First-principles data

B2 WMo (Pm-3m), Ta substituting for W, 1 in 16 / r2SCAN / lattice constant a: 3.163 Å / mean distance from the doped site to its 8 nearest neighbours: 2.758 Å / change in volume per atom: 0.366 %
AgCaCuY (F-43m, No. 216), Zn incorporated on the Ag sublattice, substitution level 1/8 / r2SCAN / lattice constant a: 7.121 Å / mean distance from the doped site to its 8 nearest neighbours: 3.061 Å / change in volume per atom: -0.261 %
anatase titanium dioxide (I41/amd, No. 141), P incorporated on the Ti sublattice, substitution level 1/10 / r2SCAN / lattice constant a: 3.748 Å / lattice constant c: 9.432 Å / mean distance from the doped site to its 6 nearest neighbours: 1.722 Å / change in volume per atom: -3.121 %
PtZn7 (Fm-3m, No. 225) / r2SCAN / lattice constant a: 7.649 Å
O6Ru2Sr (P-31m, No. 162) / r2SCAN / lattice constant a: 5.266 Å / lattice constant c: 5.117 Å / density: 5.212 g/cm³ / mean distance to the nearest neighbour: 1.999 Å / mean distance from Ru to its 6 nearest neighbours: 1.932 Å [experiment: a = 5.201, c = 5.23 Å (293 K, X-ray powder diffraction)]
Cd2O5U (C2/c, No. 15), Se incorporated on the O sublattice (site 2 of 3), substitution level 1/20 / PBEsol / lattice constant a: 11.56 Å / lattice constant b: 5.590 Å / lattice constant c: 7.959 Å / mean distance from the doped site to its 3 nearest neighbours: 2.628 Å / change in volume per atom: 2.731 %
AlAs2B3P2 (P3m1, No. 156) / r2SCAN / lattice constant a: 3.404 Å / lattice constant c: 11.66 Å / density: 3.851 g/cm³ / mean distance to the nearest neighbour: 2.058 Å / shortest distance between two atoms: 1.978 Å
Cd3HgS3Se (R3m), Al substituting for Hg, 1 in 4 / r2SCAN / lattice constant a: 4.209 Å / lattice constant c: 41.11 Å / mean distance from the doped site to its 4 nearest neighbours: 2.335 Å / change in volume per atom: -0.685 %
ordered GaAs0.25Sb0.75 (Cm, No. 8), Al incorporated on the Ga sublattice (site 2 of 6), doped with 6.25% aluminum / HSE06 / lattice constant a: 14.76 Å / lattice constant b: 8.533 Å / lattice constant c: 7.371 Å / mean distance from the doped site to its 4 nearest neighbours: 2.586 Å / change in volume per atom: 0.051 %
LaAuGa2Al4 (P4/mmm), Cd substituting for Ga, 1 in 8 / r2SCAN / lattice constant a: 4.363 Å / lattice constant c: 8.229 Å / mean distance from the doped site to its 5 nearest neighbours: 2.629 Å / change in volume per atom: 0.980 %
AlAu3Sr2Zn4 (C222, No. 21) / PBEsol / lattice constant a: 5.976 Å / lattice constant b: 6.012 Å / lattice constant c: 11.33 Å
AsS2Sb2 (C2/m, No. 12) / rVV10 / lattice constant a: 11.00 Å / lattice constant b: 4.041 Å / lattice constant c: 12.72 Å / β of the conventional cell: 114.7 °
chalcopyrite CuBSe2 (I-42d), Zn substituting for Cu, 1 in 10 / r2SCAN / lattice constant a: 5.301 Å / lattice constant c: 9.698 Å / mean distance from the doped site to its 4 nearest neighbours: 2.436 Å / change in volume per atom: 0.803 %
NiAs-type scandium monotelluride / r2SCAN / lattice constant a: 4.157 Å / lattice constant c: 6.870 Å [experiment: a = 4.12, c = 6.748 Å (NiAs type)]
VCoAs (Pnma), Hf substituting for V, 1 in 8 / PBEsol / lattice constant a: 5.980 Å / lattice constant b: 3.678 Å / lattice constant c: 6.885 Å / mean distance from the doped site to its 15 nearest neighbours: 2.834 Å / change in volume per atom: 2.218 %
As2BaSrZn (Cmc21, No. 36), Al incorporated on the Zn sublattice, substitution level 1/6 / r2SCAN / lattice constant a: 4.456 Å / lattice constant b: 17.15 Å / lattice constant c: 7.592 Å / mean distance from the doped site to its 4 nearest neighbours: 2.597 Å / change in volume per atom: 0.453 %
hexagonal mercury(II) oxide, Te incorporated on the O sublattice, substitution level 1/12 / r2SCAN+D3(BJ) / lattice constant a: 3.698 Å / lattice constant c: 8.947 Å / mean distance from the doped site to its 2 nearest neighbours: 2.568 Å / change in volume per atom: 11.56 %
Ti2NbPd8 (P-1) / r2SCAN / lattice constant a: 3.961 Å / lattice constant b: 6.387 Å / lattice constant c: 7.265 Å
Ag3Ga2Sr (P-1, No. 2) / PBEsol / lattice constant a: 4.296 Å / lattice constant b: 7.861 Å / lattice constant c: 8.442 Å
AsK2Li4Sb (Pmm2, No. 25), Ba incorporated on the K sublattice (site 2 of 2), substitution level 1/8 / r2SCAN / lattice constant a: 4.622 Å / mean distance from the doped site to its 12 nearest neighbours: 3.632 Å / change in volume per atom: 0.658 %
PtCo2CuRu4 (P4mm) / PBEsol / lattice constant a: 2.619 Å / lattice constant c: 14.68 Å / density: 12.88 g/cm³ / mean distance to the nearest neighbour: 2.557 Å / mean distance from Co to its 12 nearest neighbours: 2.564 Å
CuScSe2SnTe (Cmcm, No. 63) / r2SCAN / lattice constant a: 3.976 Å / lattice constant b: 13.57 Å / lattice constant c: 10.70 Å / density: 5.899 g/cm³ / mean distance to the nearest neighbour: 2.614 Å / shortest distance between two atoms: 2.425 Å
CHo2N2O2 (P-3m1, No. 164), Lu incorporated on the Ho sublattice, substitution level 1/8 / PBEsol / lattice constant a: 3.674 Å / lattice constant c: 8.088 Å / mean distance from the doped site to its 7 nearest neighbours: 2.326 Å / change in volume per atom: -0.560 %
Ca2Mg9Sr (R-3m, No. 166), Sc incorporated on the Ca sublattice, substitution level 1/8 / PBEsol / lattice constant a: 6.184 Å / lattice constant c: 29.49 Å / mean distance from the doped site to its 16 nearest neighbours: 3.596 Å / change in volume per atom: -1.231 %